We ran HSE06 on CaRuC [P4/nmm] (at 4.5 GPa) and found that its volume per atom is 17.7 Å³ per atom.
We ran PET-MAD-S 1.6 (machine-learned potential) on ordered Hf0.25Ti0.75Se2 [C2/m, no. 12] (at a pressure of 1 GPa) and found that its volume per atom is 22.4 Å³ per atom.
Experiment gives unstrained Sn (I41/amd) a volume of 27.06 Å³/atom (298 K, diffraction). We ran r2SCAN+D3(BJ) on tin (Sn) [Cmcm, no. 63] (biaxially strained by +1.5% in the (001) plane) and found that its volume per atom is 38.4 Å³ per atom.
When Sc4IrAg2Zn [R-3m, no. 166] (at a pressure of 8 GPa) is calculated with HSE06, the volume per atom is 17.6 Å³ per atom.
When IrGe (Pnma) is measured, the volume is 15.37 Å³/atom (diffraction). We ran MACE-MPA-0 (machine-learned potential) on IrGe [P63/mmc, no. 194] and found that its volume per atom is 16.6 Å³ per atom.
When Mg2SnSiN4 [I-4, no. 82] is calculated with vdW-DF2, the volume per atom is 12.9 Å³ per atom.
We ran PBEsol on SrCrO2 [P4/mmm] (+2% biaxial strain in the (100) plane) and found that its volume per atom is 13.5 Å³ per atom.
When Al3NAs2 [P-3m1] is calculated with rVV10, the volume per atom is 15.5 Å³ per atom.
When RbFeCl3 [Pm-3m, no. 221] is calculated with MS1, the volume per atom is 24.7 Å³ per atom.
As measured, C8H8Br4 (P21/c) at ambient pressure has a volume of 13.40 Å³/atom (173 K, diffraction). When C8H8Br4 [P21/c, no. 14] (at a pressure of 1 GPa) is calculated with HSE06+D3(BJ), the volume per atom is 12.2 Å³ per atom.
We ran vdW-DF2 on Ti3Cr2C2N3 [I4mm, no. 107] (at a pressure of 4 GPa) (remark: doubtful) and found that its volume per atom is 9.8 Å³ per atom.
We ran HSE06+D3 on C10H16N2S2 [P-1, no. 2] (at a pressure of 1 GPa) and found that its volume per atom is 9.1 Å³ per atom.
Experimentally, C18H14N2O2S2 (P21/c) has a volume of 10.31 Å³/atom (296 K, diffraction). When C18H14N2O2S2 [P21/c] is calculated with r2SCAN+D3(BJ), the volume per atom is 9.7 Å³ per atom.
When MgCd7S4Se4 [P3m1, no. 156] is calculated with PBEsol, the volume per atom is 26.2 Å³ per atom.
When Hg2Zn2SSe3 [R3m, no. 160] is calculated with Stillinger-Weber (force field), the volume per atom is 24.5 Å³ per atom.
When V2Pt3 [Immm, no. 71] (at a pressure of 1.5 GPa) is calculated with PET-OMAD-S (machine-learned potential), the volume per atom is 13.9 Å³ per atom.
When RhNiCu2Al4 [Imm2, no. 44] is calculated with SevenNet-l3i5 (machine-learned potential) (remark: doubtful: it relaxed to a cell whose proportions differ from the given one's by over 8%), the volume per atom is 13.1 Å³ per atom.
When Ti3C2 [P-3m1, no. 164] is calculated with r2SCAN+SOC, the volume per atom is 12.1 Å³ per atom.
We ran PBEsol on Sc4Ir3 [R-3m] and found that its volume per atom is 18.2 Å³ per atom.
As measured, unstrained Fe (Fm-3m) has a volume of 11.58 Å³/atom (diffraction). When iron (Fe) [Fm-3m, no. 225] (uniaxially strained by +0.5% along [111]) is calculated with r2SCAN (remark: doubtful), the volume per atom is 12.3 Å³ per atom.
When Ba6Ni5O15 [R32, no. 155] is calculated with vdW-DF2, the volume per atom is 15.1 Å³ per atom.
When Sc8TiP6 [R-3, no. 148] (at a pressure of 1.5 GPa) is calculated with PET-OMAD-S (machine-learned potential), the volume per atom is 19.1 Å³ per atom.
When Mg3ZnSeS2Te [C2] is calculated with HSE06, the volume per atom is 25.1 Å³ per atom.
When GdKS2 (R-3m) is measured, the volume is 26.29 Å³/atom (293 K, diffraction). We ran r2SCAN on GdKS2 [R-3m, no. 166] and found that its volume per atom is 26.5 Å³ per atom.
Experimentally, C28H12F4N4O2S2 (P-1) at ambient pressure has a volume of 11.58 Å³/atom (298 K, diffraction). We ran r2SCAN+D3(BJ) on C28H12F4N4O2S2 [P-1, no. 2] (at a pressure of 1 GPa) and found that its volume per atom is 10.3 Å³ per atom.
We ran PBEsol on Pd3InSn2 [P6/mmm, no. 191] (P6/mmm atomic arrangement with 30% mixed pairs) and found that its volume per atom is 19.8 Å³ per atom.
In experiments on SbO2IF8 (P21/c) at ambient pressure, the volume is 14.60 Å³/atom (diffraction). We ran rVV10 on SbO2IF8 [P21/c, no. 14] (at a pressure of 2 GPa) and found that its volume per atom is 12.9 Å³ per atom.
We ran r2SCAN on TiAlO3 [Pnma, no. 62] and found that its volume per atom is 9.0 Å³ per atom.
When Cr3Rh4 [I4/mmm] (-1.5% biaxial strain in the (001) plane) is calculated with r2SCAN, the volume per atom is 12.6 Å³ per atom.
When CaCu4In2Sn [R-3m, no. 166] is calculated with HSE03, the volume per atom is 20.0 Å³ per atom.
When CaCdMo2O8 [I-4, no. 82] is calculated with PBEsol, the volume per atom is 12.5 Å³ per atom.
We ran HSE06 on CuGa3As2Se2 [P-4m2] and found that its volume per atom is 22.6 Å³ per atom.